As2Ga2InSb (P3m1)
functional: PBEsol
bulk modulus: 55 GPa

KO3Ta (Cmcm)
functional: r2SCAN+rVV10
average volume per atom: 19.7 Å^3/atom
experimental value: KO3Ta (Pm-3m): volume 12.69 Å³/atom (298 K, diffraction)

SiGe (P63/mmc)
functional: optB86b-vdW
average volume per atom: 18.1 Å^3/atom

ZrTiI8 (C2), -0.5% biaxial strain in the (100) plane
functional: HSE06
calculated smallest valence-to-conduction band gap at the same k-point: 2.022 eV

S2Ti (P-3m1)
functional: LDA (VWN)
density of states N(E) averaged over approximately EF ± 0.2 eV: 0.207 states/eV per atom
mean Fermi speed: 3.561 10⁵ m/s

ordered Cd0.5Zn0.5Te (P3m1), -2% [11-20] uniaxial strain
functional: MACE-MPA-0 (machine-learned potential)
lowest q = 0 optical phonon frequency ν_opt (minus sign if imaginary): 34.05 cm⁻¹

cubic Br3CsPb (Pm-3m)
functional: PBEsol
Poisson's ratio νH in the Hill approximation: 0.323
polycrystalline P-wave velocity: 2.643 km/s
polycrystalline transverse sound velocity: 1.350 km/s
θD from elastic constants: 130.9 K

O6Pb2ReW (Fm-3m)
functional: PBEsol
formation energy from the elements: -1.44 eV/atom